First-principles data

Crystal & Symmetry & Functional & Remark & Volume [Å³ per atom] & observed \\
\hline
AgCuSn & No. 139 & GGA-PBE & - & 19 & - \\
ordered BaSi$_{0.5}$Ge$_{1.5}$ & No. 20 & GGA-PBEsol & - & 27 & - \\
Mo$_2$WO$_9$ & No. 65 & r²SCAN & - & 15 & - \\
gamma-iron & - & MEAM (force field) & not the ground state & 12 & volume = 11.58 Å³/atom (diffraction) \\
MgZn2Te3 & P3m1 & GGA-PBE & - & 31 & - \\
Si8Ge3C5 & I-4m2 & GGA-PBEsol & - & 14 & - \\
zinc-blende indium(III) phosphide & - & GGA-PBEsol & - & 25 & volume = 25.27 Å³/atom (diffraction) \\
γ-TiCu & P4/nmm & GGA-PBEsol & - & 14 & volume = 14.22 Å³/atom (diffraction) \\
PdAg2 & Immm & PET-MAD-S 1.6 (machine-learned potential) & - & 17 & - \\
ordered LiZn$_{0.75}$Cd$_{0.25}$As & No. 215 & PBE+D3(BJ)+U & - & 17 & - \\
ordered SbSBr$_{0.5}$I$_{0.5}$ & No. 31 & PET-OMat-S+D3(BJ) (machine-learned potential) & - & 27 & - \\
ordered Sn$_{0.25}$Si$_{0.25}$Ge$_{0.5}$ & No. 44 & GGA-PBE & - & 26 & - \\